DFT results

Crystal & Symmetry & Case & Method & Remark & Result & measured \\
\hline
Ti2GaC & R-3m & neutral Ti-on-Ga antisite, 28-atom cell & HSE06 & - & density of states within about 0.4 eV of the Fermi energy 0.416 states/eV per atom & - \\
RuPt6Pd & P4/mmm & Co substituting for Pd, 1 in 4 & HISS & doubtful & M$_{tot}$ per cell 11.79 Bohr magnetons & - \\
cubic TiSiO$_4$ & F-43m & vanadium substituting for Si, substitution level 1/4 & r²SCAN & - & M$_{tot}$ per cell 0.999 Bohr magnetons; maximum site-projected spin moment 0.828 Bohr magnetons & - \\
FeMoO4 & F-43m & neutral Mo-on-Fe antisite, 24-atom cell & r²SCAN & - & mean radial shift ⟨Δr⟩ of the defect's first neighbours (negative if inward) -0.016 Å; maximum atomic displacement in the host lattice 0.050 Å & - \\
tetragonal YTaCo$_4$B$_4$ & P4/mmm & neutral Y-on-Co antisite, 40-atom simulation cell & r²SCAN & - & density of states within about 0.4 eV of the Fermi energy 0.525 states/eV per atom & - \\
trigonal Ti$_6$Ta$_2$Mo & P-3 & - & r²SCAN & - & density of states within about 0.4 eV of the Fermi energy 1.032 states/eV per atom & - \\
ScAs3S6 & P21/m & P substituting for S (site 2 of 6), 1 in 24 & r²SCAN+D3(BJ) & - & M$_{tot}$ per cell 1 Bohr magnetons; maximum site-projected spin moment 0.399 Bohr magnetons & - \\
rhombohedral Y$_2$PtTe & R3m & - & MVS & - & density of states within about 0.2 eV of the Fermi energy 0.288 states/eV per atom; mean carrier speed at the Fermi energy 3.583 10⁵ m/s & - \\
monoclinic FeNi$_4$Al(100) surface & C2/m & 15.2 Å thick film & GGA-PBEsol & - & γ$_{surf}$ 2.62 J/m^2 & - \\
IrNi8 & I4/mmm & - & PBEsol+DMFT & - & max. long-lived d moment (PM state) 0.290 Bohr magnetons; largest instantaneous d-shell magnetic moment 1.051 Bohr magnetons & - \\
monoclinic MgV$_2$O$_6$ & C2/m & - & GGA-PBEsol & doubtful: a label or description may not fit the structure that was computed & unit cell dimension a 9.893 Å; b-axis lattice constant 3.463 Å; lattice parameter c 6.994 Å & a = 9.279, b = 3.502, c = 6.731 Å (powder, X-ray diffraction, on the paper's own axes) \\
trigonal La$_4$Au$_2$Ag$_3$ & P-3m1 & - & r²SCAN & - & mean atomic volume 25.8 A^3/atom & - \\
tetragonal ZnSe(100) surface & P4$_2$/mnm & 10.3 Å thick film & r²SCAN+D3(BJ) & - & computed energy band gap 2.38 eV & bulk ZnSe (F-43m): band gap 2.82 eV \\
orthorhombic CrAs$_2$ & Pnn2 & Ge substituting for As, substitution level 1/24 & r²SCAN & - & M$_{tot}$ per cell 0.932 Bohr magnetons; maximum site-projected spin moment 3.073 Bohr magnetons & - \\
tetragonal Ta$_2$Si & I4/mcm & - & rMS-RPBEl & - & density of states within about 0.4 eV of the Fermi energy 0.578 states/eV per atom & - \\
orthorhombic Ni$_5$Si$_2$(110) surface & Cccm & 10.0 Å thick film & HSE06 & - & workfunction 4.82 eV & - \\
orthorhombic Pt$_3$Au(110) surface & Pmmm & 6.9 Å thick film & r²SCAN & doubtful & density of states within about 0.2 eV of the Fermi energy 1.360 states/eV per atom & - \\
rhombohedral Hf$_3$TiS$_8$ & R-3m & - & MACE-MPA-0 (machine-learned potential) & - & E$_f$ -1.49 eV atom⁻¹ & - \\
rhombohedral Hf$_3$ZrCN$_2$ & R3m & - & r²SCAN & - & unit cell dimension a 3.236 Å; lattice parameter c 31.81 Å; mass density 11.51 g cm⁻³; mean nearest-neighbour (NN) spacing 2.257 Å; smallest interatomic separation 2.216 Å & - \\
tetragonal Sc$_2$HfRu$_3$ & P4/mmm & - & rev-vdW-DF2 & doubtful: it includes the strain energy of another functional's geometry & E$_f$ -0.69 eV atom⁻¹ & - \\
cubic VMnRuCo(110) surface & F-43m & 4.1 Å thick film & GGA-PBEsol & doubtful & magnetic moment per atom 0.91 μB/atom & - \\
BaPdAs & P-6m2 & (11-20) surface, 4.3 Å film & HSE06 & - & computed energy band gap 0.00 eV & - \\
VCo3 & Pm-3m & Pd substituting for Co, 1 in 24 & vdW-DF-cx & doubtful: it includes the strain energy of another functional's geometry & substitution energy 0.46 eV & - \\
rhombohedral Bi$_2$S$_2$Te & R-3m & 2D form, 2-layer slab & r²SCAN+D3(BJ) & - & cleaving energy 0.32 J/m^2 & - \\